formula  space group  measured  method  phonon-limited resistivity at 300 K [μΩ cm]
Li2Ni9Ga6Ge2  R-3m  -  DFT-r2SCAN  14
Ni3CuBe4  Im-3m  -  DFT-r2SCAN  8
ScNiZnSn  F-43m  -  DFT-r2SCAN  33
Na3BaTa4O12  Im-3  -  DFT-r2SCAN  30
Ti6ReN4  I4/mmm  -  DFT-r2SCAN  30
ScNi2CuBe2  Cmmm  -  DFT-r2SCAN  12
Sc6RhN4  I4/mmm  -  DFT-r2SCAN  16
CoNi3Si8  C2/m  -  DFT-PBEsol  11
B2 YRh  Pm-3m  -  DFT-PBEsol  7
Ni9In7Ga2  P6/mmm  -  DFT-r2SCAN  8
PdCu2Te  I4/mmm  -  DFT-r2SCAN  39
Sc3As2S  Immm  -  DFT-r2SCAN  17
DyGa2  P6/mmm  -  DFT-r2SCAN  29
Nb5C4N  C2/m  -  DFT-r2SCAN  42
Nb5Ni2B5  Cmcm  -  DFT-PBEsol  24
HfBi  P213  -  DFT-r2SCAN  26
MgCoB4  Pbam  -  DFT-PBEsol  30
C49 ZrSi2  -  resistivity 35 μΩ cm (295 K)  DFT-r2SCAN  17
As3Te4  R-3m  -  DFT-PBEsol  29
MgHfGa2  P4/mmm  -  DFT-r2SCAN  10
Os2B  P63/mmc  -  DFT-r2SCAN  9
Na4Pd2O  C2/c  -  DFT-PBEsol  28
Ti5HgB8  Pmmm  -  DFT-r2SCAN  25
Pd5Cu2In2  Cmcm  -  DFT-PBEsol  4